Compound & Space group & Case & Functional & Remark & Result & measured \\
\hline
antifluorite Rb2O & Fm-3m & - & r2SCAN meta-GGA & - & cell volume per atom 25.6 Å³ per atom & volume = 25.52 Å³/atom (diffraction) \\
LiAgAl2Te4 & I-4 & - & HSE06 hybrid DFT & - & theoretical energy band gap 2.78 eV & - \\
rhombohedral Mg2MnZn3 & R-3m, #166 & - & r2SCAN meta-GGA & - & highest magnetic moment on any atom 3.63 Bohr magnetons; Js 0.00 T; magnitude of the spin polarization at the Fermi level 0.0 %; energy of the lowest non-ferromagnetic order relative to the ferromagnetic state -210 meV per magnetic atom & - \\
monoclinic ThZrO4 & C2/c, #15 & - & HSE06 hybrid DFT & - & cell volume per atom 13.5 Å³ per atom & - \\
monoclinic Na2CdS2 & C2/m, #12 & - & r2SCAN meta-GGA & - & net spin moment 0.00 Bohr magnetons per atom & - \\
tetragonal BaMn2Cu2Sb3 & P4mm, #99 & - & r2SCAN meta-GGA & - & mass density 6.34 g/cm3; cohesive energy of the solid 3.36 eV atom⁻¹; D(EF) 0.466 per eV per atom & - \\
KB3P4 & P-421m & - & r2SCAN+rVV10 & - & mass density 2.61 g/cm3; formation energy with respect to competing phases 141 meV atom⁻¹; cohesive energy of the solid 4.62 eV atom⁻¹ & - \\
alpha-SeO2 & - & - & r2SCAN meta-GGA & - & theoretical direct gap Eg^dir 4.37 eV & - \\
tetragonal Li2FeAlO4 & I-42m, #121 & - & r2SCAN meta-GGA & - & highest magnetic moment on any atom 3.70 Bohr magnetons; Js 0.00 T; energy of the lowest non-ferromagnetic order relative to the ferromagnetic state -11.1 meV per magnetic atom & - \\
rhombohedral Mg2Ag5Ga3 & R-3m, #166 & - & DFT (PBE) & - & cell volume per atom 18.4 Å³ per atom & - \\
Mg2SiO4 & Fd-3m & - & DD-r2SCANH & - & Eg^dir − Eg (DD-r2SCANH) 0.02 eV & - \\
rhombohedral MnPSe3 & R-3, #148 & - & r2SCAN linear response & - & molecular-field Néel point from a linear-response calculation 159 K & - \\
cubic VOs & Pm-3m, #221 & - & DFT (PBE) & - & cell volume per atom 13.8 Å³ per atom & - \\
orthorhombic Mn6PdAu2 & Immm, #71 & - & r2SCAN meta-GGA & - & mass density 9.97 g/cm3; formation energy with respect to competing phases 8 meV atom⁻¹; cohesive energy of the solid 3.71 eV atom⁻¹; D(EF) 0.49 per eV per atom & - \\
monoclinic Cs2Pb2O5 & C2/m, #12 & - & r2SCAN meta-GGA & the crystal is unstable & reaction energy for O2 evolution -1.62 eV per molecule & - \\
FrCuF3 & C2/c & - & r2SCAN meta-GGA & - & net spin moment 0.00 Bohr magnetons per atom & - \\
cubic CaMgSn & F-43m, #216 & - & r2SCAN meta-GGA & - & cell volume per atom 28.4 Å³ per atom & CaMgSn (Pnma): volume = 26.68 Å³/atom (diffraction) \\
cubic NiAl & P2_13, #198 & - & r2SCAN meta-GGA & - & mass density 5.93 g/cm3; formation energy with respect to competing phases 34 meV atom⁻¹; cohesive energy of the solid 4.76 eV atom⁻¹; D(EF) 0.27 per eV per atom & NiAl (Pm-3m): density = 5.86 g/cm³ \\
β1-K2ThF6 & - & - & PBE0 & - & net spin moment 0.00 Bohr magnetons per atom & - \\
Hf2SbS5Br & P21/m & - & DFT (PBE) & - & mass density 4.16 g/cm3; formation energy with respect to competing phases 23 meV atom⁻¹; cohesive energy of the solid 4.76 eV atom⁻¹ & - \\
hexagonal MgMnVTe3 & P-6m2, #187 & double counting: following, kelvin: 600 & PBEsol+DMFT at 600 K & - & magnetic-ion contribution to the states at the poorer edge of that gap 36 % & - \\
orthorhombic NaAcO2 & Pnma, #62 & - & DD-r2SCANH with spin-orbit coupling & - & theoretical energy band gap 5.21 eV & - \\
LiSrAs & P63/mmc & - & r2SCAN+rVV10 & - & cell volume per atom 23.5 Å³ per atom & LiSrAs (Pnma): volume = 23.13 Å³/atom (295 K, diffraction) \\
tetragonal CeNi2Sb2 & I4/mmm, #139 & - & r2SCAN meta-GGA & - & formation energy -0.64 eV atom⁻¹ & - \\
Mg3Hf2O7 & P-1 & - & HSEsol & - & theoretical energy band gap 6.07 eV & - \\
LuCuS2 & R-3m & - & HSE06 with spin-orbit coupling & - & theoretical energy band gap 2.29 eV & - \\
trigonal Ta2NSe2 & P-3m1, #164 & - & r2SCAN+rVV10 & - & cell volume per atom 17.3 Å³ per atom & - \\
FeCo6Cu & R-3m & - & r2SCAN meta-GGA & - & net spin moment 1.79 Bohr magnetons per atom & - \\
Li4BeN2 & R-3m & - & DD-r2SCANH & - & Eg^dir − Eg (DD-r2SCANH) 0.54 eV & - \\
monoclinic Mn5Se4Br2 & C2, #5 & - & r2SCAN+rVV10 & - & formation energy -0.90 eV atom⁻¹ & - \\
Co2(AsO4)Cl & P21/m & - & DFT (PBE) & - & net spin moment 0.00 Bohr magnetons per atom & - \\
hexagonal ordered Zr0.5Ti0.5Cr2 & P6_3mc, #186 & - & r2SCAN meta-GGA & - & cell volume per atom 14.2 Å³ per atom & - \\